Calculated properties

LDA gives CeRu₂Si₂ (space group #139) a volume of 16 Å³/atom. Experiment gives it a volume of 17.15 Å³/atom (diffraction).

PBE gives tungsten monocarbide (space group #186) (constrained to the WN lattice) (remark: doubtful) a density of states within about 0.2 eV of the Fermi level of 0.231 states/eV per atom and a mean Fermi velocity of 3.779 10⁵ m/s.

PBE gives InAl₂P₃ (space group #25) (-3.6% (010) biaxial strain) a longest distance from Al to its first shell of neighbours of 2.394 Å and a strain normal to the (010) plane of 2.582 %.

PBE predicts that ordered BeSe₀.₇₅S₀.₂₅ (space group #215) (-1% (111) biaxial strain) has a lowest optical phonon at the zone centre (negative if imaginary) of 142.5 cm⁻¹ and a mean electronic relative permittivity of 5.858.

r2SCAN predicts that Zr₃Si₃N₈ (space group #146) (+2.4% equibiaxial strain in (0001), other strain components zero) has a mean distance to the nearest neighbour of 1.816 Å, a shortest distance from N to its first shell of neighbours of 1.709 Å and a longest distance from N to its first shell of neighbours of 1.986 Å.

HSE03 gives ordered GeS₀.₅Se₀.₅ (space group #31) a theoretical band gap of 1.2 eV. When GeS0.5Se0.5 (alloy, Pnma) is measured, the band gap is 1.28 eV (optical absorption).

LDA gives SbNbP₂Cl₂ (space group #187) (2 GPa) a theoretical band gap of 0.0 eV.

PBEsol predicts that Pb2BeS2Se (space group P3m1) has a lowest optical phonon at the zone centre (negative if imaginary) of -34.69 cm⁻¹.

GLLB-SC predicts that PI3 (space group R-3) (at 4 GPa) has a hole mass (harmonic mean over directions) of 0.738 m_e.

MACE-MPA-0 (machine-learned potential) predicts that CdZn3O2Te2 (space group P-4m2) (remark: without LO-TO splitting) has a highest zone-center phonon of 361 cm-1.

rigid-ion Morse (force field) gives MnZnTiO₄ (space group #74) a volume of 11 Å³/atom.

SevenNet-l3i5 (machine-learned potential) gives CoPtNi (space group #156) (-0.75% strain applied along the [112̄0] axis) an energy relative to the unstrained cell of 0.366 meV/atom and a uniaxial stress, positive in tension of -1.236 GPa.

LDA gives Sc₂Ge₂Te₅ (space group #164) (-1.6% (101̄0) biaxial strain) a volume of 27 Å³/atom.

PBE gives BaTaS₃ (space group #194) (constrained to the BaTiS₃ lattice) a theoretical band gap of 0.0 eV.

SCAN gives TaNbW2Se8 (space group Pmm2) (-3.6% biaxial strain in the (010) plane) a density of states within about 0.4 eV of the Fermi level of 0.369 states/eV per atom.

WC gives GaSb (space group P4/mmm) a density of states within about 0.2 eV of the Fermi level of 0.533 states/eV per atom and a mean Fermi velocity of 9.725 10⁵ m/s.

PBEsol gives ZrSiC₂ (space group #186) a hole mass (harmonic mean over directions) of 0.204 m_e.

PBE+D3(BJ) gives BiSbSeTe₂ (space group #160) (remark: without LO-TO splitting) a highest zone-center phonon of 170 cm-1.

PBEsol predicts that AlInGa₂P₃As (space group #6) has a volume of 22 Å³/atom.

PBE gives scheelite lanthanum orthoniobate (+2% equibiaxial strain in (001), other strain components zero) (remark: doubtful) a hole mass (harmonic mean over directions) of 2.432 m_e.

optB88-vdW predicts that hexagonal close-packed rhenium (5 GPa) has a volume of 15 Å³/atom. When Re (P63/mmc) at ambient pressure is measured, the volume is 14.71 Å³/atom (diffraction).

PBEsol predicts that eta-AuSn4 (space group Ccce) has a density of 8.984 g/cm³, a mean distance to the nearest neighbour of 2.856 Å, a lattice constant a of 6.559 Å, a lattice constant b of 11.75 Å, a lattice constant c of 6.444 Å and a mean distance from the Au site to its 8 nearest neighbours of 2.873 Å. Experimentally, AuSn4 (Ccce) has a = 6.516 Å (298 K, Bond X-ray diffractometry, on the paper's own axes). Experimentally, AuSn4 (Aea2) has a density of 8.931 g/cm³ (297.8 K, specific gravity of alloy at this composition).

GFN1-xTB (tight binding) predicts that 3C-carborundum (space group #216) (+1.5% strain applied along the [110] axis) has a theoretical smallest direct gap of 3.743 eV. Experimentally, unstrained SiC (3C, F-43m) has a smallest direct gap of 6.0 eV (298 K).

PBEsol gives iridium monosilicide (space group #221) (constrained to the CoSi lattice) (remark: without LO-TO splitting) a highest zone-center phonon of 395 cm-1.

PET-OMat-S+D3(BJ) (machine-learned potential) gives BaAg₂GeS₄ (space group #121) (+3% (001) biaxial strain) a volume of 24 Å³/atom. Experimentally, unstrained BaAg2GeS4 (I-42m) has a volume of 23.36 Å³/atom (diffraction).

PBEsol predicts that Mg₂CdZn₂O₅ (space group #160) (+1.5% strain applied along the [0001] axis) has a theoretical band gap of 0.6 eV.

PET-OMAD-S (machine-learned potential) predicts that In7As6Sb (space group R3m) has a volume of 29 Å³/atom.

r2SCAN predicts that In₂NAs (space group #160) (-2% (0001) biaxial strain) has a density of states within about 0.2 eV of the Fermi level of 0.165 states/eV per atom, a mean Fermi velocity of 4.153 10⁵ m/s, an energy relative to the unstrained cell of 7.631 meV/atom and a mean in-plane stress, positive in tension of -3.001 GPa.

PET-OMAD-S (machine-learned potential) predicts that Hf₃Ge₂ (space group #194) has a volume of 22 Å³/atom.

rev-vdW-DF2 predicts that WMoP₂I₂ (space group #26) (+2% strain applied along the [001] axis) has a density of states within about 0.4 eV of the Fermi level of 0.615 states/eV per atom, an energy relative to the unstrained cell of 3.003 meV/atom and a uniaxial stress, positive in tension of 2.230 GPa.

PBE+D3(BJ) predicts that Ga4TeSeS2 (space group P3m1) (-2% biaxial strain in the (0001) plane) has a volume of 24 Å³/atom.

PBE predicts that aluminium (-1.2% (110) biaxial strain) has a density of 2.743 g/cm³, a mean distance to the nearest neighbour of 2.821 Å, a shortest distance from Al to its first shell of neighbours of 2.821 Å, a longest distance from Al to its first shell of neighbours of 2.903 Å and a strain normal to the (110) plane of 1.687 %. Experimentally, unstrained Al (Fm-3m) has a density of 2.7 g/cm³ (cast).